Simulation summary

## BeAl₂O₄ in P6₃mc
PBE0 results
formation energy per atom: -3.07 eV atom⁻¹
measured: BeAl2O4 (chrysoberyl, Pnma): formation enthalpy -2298.5 kJ/mol, or -3.4032 eV/atom (298 K)

## Sm₃TiSb₅ in P6₃/mcm
r2SCAN+rVV10 results
theoretical density: 7.92 g cm⁻³
decomposition energy (negative if stable): 44 meV per atom
density of states at the Fermi level: 0.35 per eV per atom

## NaCrTcO4 in Cmc21
r2SCAN+U results
formation energy per atom: -1.98 eV atom⁻¹

## BeF₂ in I4̄3m
PBE results
theoretical density: 1.53 g cm⁻³
decomposition energy (negative if stable): 4 meV per atom
atomisation energy per atom: 5.27 eV atom⁻¹
measured: BeF2 (amorphous, glass): density 1.982 g/cm³; BeF2 (phase not stated): cohesive energy 359.4 kcal/mol

## L12 TaCo3 in Pm-3m
r²SCAN results
largest site-resolved magnetic moment: 0.84 μB
saturation magnetisation μ_0M_s: 0.45 T
absolute spin polarisation at the Fermi level: 92 %
E(lowest non-FM order) − E(FM): 24.6 meV per magnetic atom

## V₂MoZn in Fm3̄m
r²SCAN results
net magnetic moment μ: 0.00 μB/atom

## NaMnCl₃ in R3̄
r2SCAN+U results
average volume per atom: 23.4 Å³/atom
measured: volume 23.36 Å³/atom (diffraction)

## Cu₂Fe₂S₃ in Cmcm
r2SCAN+rVV10 results
theoretical density: 4.13 g cm⁻³
atomisation energy per atom: 4.24 eV atom⁻¹